First-principles data

Formula & Space group & Case & Theory & Remark & Top optical phonon [cm-1] & observed \\
\hline
MoN & P-6m2, #187 & with the lattice vectors of NbN & AM05 & without LO-TO splitting & 447 & - \\
BaAlSi & P-6m2, #187 & biaxial ε$_∥$ = -0.5%, (0001) plane & AM05 & without LO-TO splitting & 429 & - \\
α-Ti & P63/mmc & +0.5% uniaxial strain along [1-100] & PET-OMAD-S (machine-learned potential) & without LO-TO splitting & 229 & - \\
zinc-blende GaAs & F-43m & - & GFN1-xTB (tight binding) & without LO-TO splitting & 213 & highest zone-centre phonon = 269.1 cm⁻¹ (polycrystal, 295 K, micro-Raman) \\
Sb2S3 & Pnma & +1.5% uniaxial strain along [010], other dimensions held & CHGNet 0.3.0+D3(BJ) (machine-learned potential) & without LO-TO splitting & 256 & - \\
SrRu$_2$As$_2$ & I4/mmm, #139 & ε_[100] = -2%, uniaxial & SevenNet-0 (machine-learned potential) & without LO-TO splitting & 220 & - \\
Pd3PtGe2Sn2 & Pm & - & SevenNet-l3i5 (machine-learned potential) & without LO-TO splitting & 186 & - \\
rock-salt KCl & - & at 2 GPa & optB88-vdW & without LO-TO splitting & 179 & KCl (Fm-3m) at ambient pressure: highest zone-centre phonon = 145.4 cm⁻¹ \\
ScAlN$_2$ & P4/mmm, #123 & with the lattice vectors of ScGaN$_2$ & DFT-PBE & without LO-TO splitting & 562 & - \\
trigonal Te & P3121 & - & r²SCAN+D4 & without LO-TO splitting & 140 & highest zone-centre phonon = 142 cm⁻¹ (Raman) \\
hexagonal close-packed Ir & - & - & MEAM (force field) & without LO-TO splitting & 275 & - \\
CdSnS2 & R3m & - & DFT (LDA) & without LO-TO splitting & 298 & - \\
hcp Mg & P6$_3$/mmc, #194 & ε_[11-20] = +2.25%, uniaxial & DFT (LDA) & without LO-TO splitting & 267 & unstrained Mg (hcp, P63/mmc): highest zone-centre phonon = 7.23 THz (290 K, Γ3+ mode, from force-constant fit to measured phonon data) \\
Pb$_2$ZnF$_6$ & I4/mmm, #139 & - & DFT (LDA) & without LO-TO splitting & 522 & - \\
LiAuO & I4/mmm, #139 & - & MACE-MPA-0+D3(BJ) (machine-learned potential) & without LO-TO splitting & 628 & - \\
ZrCl & - & free-standing 2D crystal & PET-OMAD-S (machine-learned potential) & without LO-TO splitting & 299 & - \\